First-principles data

ordered Cs₀.₅K₀.₅HF₂ (space group I422) (biaxially strained by +2.4% in the (001) plane, cell otherwise fixed) was studied in HSE06@PBE, where its calculated minimum vertical band gap equals 8.592 eV. Within B3LYP, Bi₂Mg₂Ca (space group P3̄m1) (uniaxially strained by -4.5% along [112̄0]) is found to have a calculated minimum vertical band gap of 1.693 eV. ordered Mg₀.₅Zn₀.₅O (space group R3̄m) was studied in PBE+D3(BJ), where its calculated minimum vertical band gap equals 2.759 eV. In experiments on Mg0.5Zn0.5O (alloy, P63mc), the band gap is 4.5 eV (film). ordered W₀.₅Mo₀.₅O₃ (space group P2₁) was studied in HSE06, where its calculated minimum vertical band gap equals 2.352 eV. 6H-GeC (P63mc (form 2) before relaxation) was studied in revPBE, where its calculated minimum vertical band gap equals 3.578 eV. Within PBE+D3(BJ), BeCl₂ (space group P3̄m1) (uniaxially strained by -0.8% along [11̄00]) is found to have a calculated minimum vertical band gap of 6.261 eV. Within HSE03, Na3ScF2Cl4 (space group I4/mmm) is found to have a calculated minimum vertical band gap of 5.528 eV. BN (space group P6̄m2) (under +0.75% shear between [11̄00] and [0001]) was studied in HSE03, where its calculated minimum vertical band gap equals 5.571 eV. When BN (hexagonal (h-BN), P63/mmc) is measured, the smallest direct gap is 6.45 eV (film, doped, 300 K, photocurrent excitation spectroscopy). zinc blende ZnS (space group F4̄3m) (uniaxial strain ∥ [111]: +2%, transverse dimensions constant) was studied in PW91, where its calculated minimum vertical band gap equals 2.021 eV. Measurements on unstrained ZnS (sphalerite, F-43m) find a band gap of 3.6 eV. Within HSE06@PBE, CdPbF₄ (space group P4/mmm) (uniaxially strained by -1.5% along [110]) is found to have a calculated minimum vertical band gap of 5.098 eV. AlB₃N₄ (space group P3m1) (biaxially strained by +2% in the (112̄0) plane, cell otherwise fixed) was studied in GW (G0W0 from PBE), where its calculated minimum vertical band gap equals 6.252 eV. alpha-SnO (ε_biax = +1.5% in the (001) plane) was studied in LDA, where its calculated minimum vertical band gap equals 1.859 eV. Experimentally, unstrained SnO (P4/nmm) has a smallest direct gap of 2.27 eV.